| formula | symmetry | system | functional | remark | result | experiment |
|---|---|---|---|---|---|---|
| Ir3Si | I4/mcm | (101) face, t_film = 4.4 Å | mBEEF | - | workfunction 5.31 eV | - |
| Au4HfMn | P4/mmm | (101) face, t_film = 9.6 Å | SevenNet-0 (machine-learned potential) | - | E_surf 1.17 J/m2 | - |
| Pt4S2Se3Te3 | - | substitutional antimony impurity at the tellurium site (site 1 of 3) in a sheet, 1 of 6 replaced | rev-vdW-DF2 | doubtful | workfunction 4.44 eV | - |
| Ca5GaGe2 | I4/mcm | neutral germanium-on-gallium antisite defect, 32-atom host supercell | SCAN | doubtful: the average over energy may be far from the value at the Fermi level itself, and can even change the other way | electronic density of states near the Fermi level (within about 0.4 eV) 0.542 states/eV per atom | - |
| CaCo4In6 | I-42m | - | HISS | - | net magnetization 0.60 μB/atom | - |
| AsBaPt3 | Cmcm | - | GGA-PBEsol | - | formation enthalpy -0.63 eV per atom | - |
| Ag2AsS4Tl | I222 | (010) face, t_film = 13.6 Å | HSE | - | calculated minimum direct band gap 2.443 eV | - |
| TaNb3Co8Al4 | Pm-3m | - | LAK | doubtful: it includes the strain energy of another functional's geometry | energy of mixing ΔE_mix (reference states: NbCo2Al and TaCo2Al, both in space group Fm-3m) -0.121 meV/atom | - |
| AlScTe3 | R-3 | - | r²SCAN | - | V/N 28.7 Å3/atom | - |
| Al4C6HfZr2 | R-3m | neutral zirconium interstitial, pure-element reservoirs, 52-atom supercell | r2SCAN+SOC | doubtful: it includes the strain energy of another functional's geometry | E_form 1.54 eV | - |
| Mo2NbTi | F-43m | - | r²SCAN | - | electronic density of states near the Fermi level (within about 0.4 eV) 1.096 states/eV per atom | - |
| LaNiRhSbSn | P4/nmm | - | r²SCAN | - | V/N 20.7 Å3/atom | - |
| Hf2N3Sr | Immm | neutral hafnium interstitial, 30-atom host supercell | OFR2 | - | electronic density of states near the Fermi level (within about 0.4 eV) 0.271 states/eV per atom | - |
| CaCdP2Sr | Cmc21 | - | GGA-PBEsol | - | conduction-band effective mass 0.36 mₑ | - |
| Mn2B | I4/mcm | (100) surface, 5.0 Å film | LDA | doubtful | net magnetization 0.84 μB/atom | - |
| Pd3Sb4U3 | I-43d | - | SOGGA | - | largest on-site spin moment 2.010 μB | - |
| Ir2RhTe6 | C2/m | (110) face, t_film = 7.9 Å | TASK | - | workfunction 4.90 eV | - |
| AcCsS2 | R-3m | (11-20) face, t_film = 4.4 Å | r2SCAN+rVV10 | - | E_surf 0.60 J/m2 | - |
| TaWS2Se2 | - | Sb substituting for Se (next to 1 Ta and 2 W) in a sheet, 1 in 12 | GGA-PBEsol | doubtful | workfunction 5.67 eV | - |
| Se6TaTe2W3 | Pmm2 | substitutional bismuth impurity at the selenium site (site 1 of 3), doped with 4.17% bismuth | r2SCAN+D3(BJ) | - | electronic density of states near the Fermi level (within about 0.4 eV) 0.340 states/eV per atom | - |
| Al2AsIn3Sb4 | C2 | (100) face, t_film = 19.8 Å | r²SCAN | - | E_surf 0.74 J/m2 | - |
| HfScTe4 | P2/m | ultrathin sheet, 1L | rMS-RPBEl | doubtful: it includes the strain energy of another functional's geometry | formation enthalpy -0.92 eV per atom | - |
| AlAs5Ga7P3 | Cm | substitutional bismuth impurity at the arsenic site (site 4 of 5), 1 of 10 replaced | TM | doubtful: it includes the strain energy of another functional's geometry | substitution energy E_sub 1.44 eV | - |
| HfSn3S4Se4 | P1 | Cl substituting for S (site 1 of 3), 1 in 12 | SCAN+rVV10 | doubtful: it includes the strain energy of another functional's geometry | substitution energy E_sub -0.90 eV | - |
| CuIrS2 | P21/m | - | PET-OMat-S (machine-learned potential) | - | arithmetic mean of the Voigt and Reuss shear moduli 32.03 GPa; Hill-averaged Young's modulus 86.53 GPa; Voigt-Reuss-Hill Poisson ratio ν_VRH 0.351; polycrystalline longitudinal elastic wave velocity vl 4.427 km/s; polycrystalline transverse sound velocity 2.123 km/s; θD^el 267.8 K | - |
| MoO4Sr | P21/c | substitutional vanadium impurity at the molybdenum site, 1 of 4 replaced | HISS | doubtful | calculated max. energy gap near EF 3.706 eV | - |
| GeNiTa | Pnma | (100) face, t_film = 6.2 Å | r2SCAN+rVV10 | - | workfunction 4.90 eV | - |
| Hf3Ru2Pd | - | (101) film, about 12 Å thick ({310} on the underlying cubic axes) | HSE | - | calculated VBM–CBM gap 0.00 eV | - |
| Ba3Sr3Sn2Te8 | Pm | - | r²SCAN | - | formation enthalpy -1.58 eV per atom | - |
| ordered Al1.5Ga0.5Te5 | P1 | - | r2SCAN0 | - | calculated VBM–CBM gap 2.00 eV | - |
| MgPt2Ta | - | thin (110)-oriented layer, ca. 12 Å thick | HSE | - | electronic density of states near the Fermi level (within about 0.2 eV) 0.467 states/eV per atom | - |
| AlCuNi2 | I4/mmm | - | r2SCAN+rVV10 | - | formation enthalpy -0.38 eV per atom | AlCuNi2 (alloy, Pm-3m): formation enthalpy = -155.6 kJ/mol (high-temperature direct reaction calorimetry) |